Simulation summary

## HfTaCN (R3m), neutral C-on-N antisite, 28-atom cell
DFT-LDA results
average DOS within approximately ±0.4 eV of the Fermi level: 0.270 states/eV per atom

## PtPdSi (platinum palladium silicide) (I$\bar{4}$m2), (100) surface plane, t$_{film}$ = 10.1 Å
DFT (PBEsol) results
mean nearest-neighbour distance: 2.414 angstrom
height difference between the highest and lowest nuclei in the film: 8.079 angstrom
shortest interatomic distance: 2.385 angstrom

## w-boron nitride (P6$_3$mc), (11$\bar{2}$0) surface plane, t$_{film}$ = 7.6 Å
HSE06@PBE results
calculated energy band gap: 5.46 eV
experiment: bulk BN (hexagonal, P63/mmc): band gap 5.97 eV (bulk)

## tetragonal lanthanum niobate, Ba$_\text{La}$, site fraction 1/4
DFT (PBE) results
unit-cell edge length a: 5.504 angstrom
c-axis lattice parameter: 11.90 angstrom
average nearest-neighbor distance at the 8-coordinate dopant site: 2.700 angstrom
change in cell volume per atom: 3.924 %

## ordered Mg$_{0.5}$Cd$_{0.5}$ (Pmma), (110) surface plane, t$_{film}$ = 5.5 Å
r2SCAN meta-GGA results
remark: doubtful: it includes the strain energy of another functional's geometry
surface energy: 0.56 J m-2

## Rb2AgSb (Cmcm)
DFT (PBEsol) results
shear modulus (VRH average): 7.76 GPa
Hill-averaged Young's modulus: 20.24 GPa
Poisson's ratio (Hill): 0.304

## CoNiSi$_4$ (cobalt nickel silicide) (P4/mmm), Co$_\text{Ni}^{0}$, 24 atoms per supercell, pure elements as reference
DFT (PBE) results
energy of formation: -0.25 eV

## HfPtSi$_2$ (hafnium platinum silicide) (Pmn2$_1$), Si$_\text{Pt}^{0}$, 32-atom supercell
DFT (PBEsol) results
average DOS within approximately ±0.4 eV of the Fermi level: 0.368 states/eV per atom

## ZrLi$_2$TeO$_6$ (R3)
DFT (PBE) results
calculated largest eigenvalue gap in the neighborhood of the Fermi level: 2.820 eV
calculated HOMO-LUMO gap: 2.820 eV
experiment: band gap 4.08 eV

## Ti2Sn2MoSe10 (C2), sheet, 1 layer
r2SCAN+rVV10 results
energy of cleavage: 0.32 J m-2

## ordered Ge$_{0.5}$Si$_{0.5}$O$_2$ (P2$_1$), (001) surface plane, t$_{film}$ = 7.0 Å
vdW-DF-C09 results
E$_{vac}$ − E$_{VBM}$: 7.96 eV

## stage-1 LiC$_6$, B$_\text{C}$, 5.56% B-doped
DFT-LDA results
average DOS within approximately ±0.4 eV of the Fermi level: 0.150 states/eV per atom

## ordered AlTe$_{0.25}$Se$_{0.25}$S$_{0.5}$ (P3m1), Sn$_\text{Al}$ (site 3 of 4), site fraction 1/16
MACE-MPA-0 (machine-learned potential) results
remark: doubtful: it includes the strain energy of another functional's geometry
ΔE$_{sub}$: 0.49 eV

## rubidium hexaiodoplatinate (Rb$_2$PtI$_6$) (Fm$\bar{3}$m), (111) surface plane, t$_{film}$ = 12.9 Å
DFT (PBEsol) results
E$_{vac}$ − E$_{VBM}$: 5.40 eV

## intermetallic PdNi$_3$ (Pmmm), (110) surface plane, t$_{film}$ = 6.2 Å
DFT (PBEsol) results
electron work function: 5.18 eV

## HgGeSe2 (Pmn21)
DFT (PBE) results
remark: doubtful: it relaxed to a cell whose proportions differ from the given one's by over 8%
heat of formation: -0.14 eV atom⁻¹